Computed values

We ran LDA on HfSSe [P3m1, no. 156] and found that its computed band gap is 0.4 eV. We ran LDA on SrAu2O4 [I4_1/a, no. 88] and found that its computed band gap is 1.5 eV. When a (001) slab of perovskite CaSnO3 (film 5.6 angstroms in thickness) is calculated with LDA, the computed band gap is 1.8 eV. Measurements on bulk CaSnO3 (Pnma) find a band gap of 4.6 eV (powder, diffuse reflectance). When a (10-10) slab of Li3LaBi2 [P-3m1, no. 164] (film 16.2 angstroms in thickness) is calculated with PBE+D3, the computed band gap is 0.0 eV. When the (110) surface of LiSi2N3 [Cmc21] (4.6 Å film) is calculated with PBEsol, the computed band gap is 3.2 eV. When bulk LiSi2N3 (Cmc21) is measured, the optical gap is 6.4 eV (the energy of exciton creation, at an unstated temperature, by diffuse reflectance). We ran r²SCAN on TiNbGeSi3 [C2, no. 5] and found that its computed band gap is 0.0 eV. We ran PBE on a (11-20) slab of 1T-PdTe2 (film 4.0 angstroms in thickness) and found that its computed band gap is 0.0 eV. Experiment gives bulk PdTe2 (C6, P-3m1) a band gap of 0 eV (a metal, no gap). We ran GLLB-SC on a 2D sheet of alpha-Bi2Se3 (number of layers: 2) and found that its computed band gap is 1.1 eV. When Bi2Se3 (tetradymite-type layered, R-3m) is measured, the optical gap is 0.52 eV (few layers, film, 6 layers, optical absorption).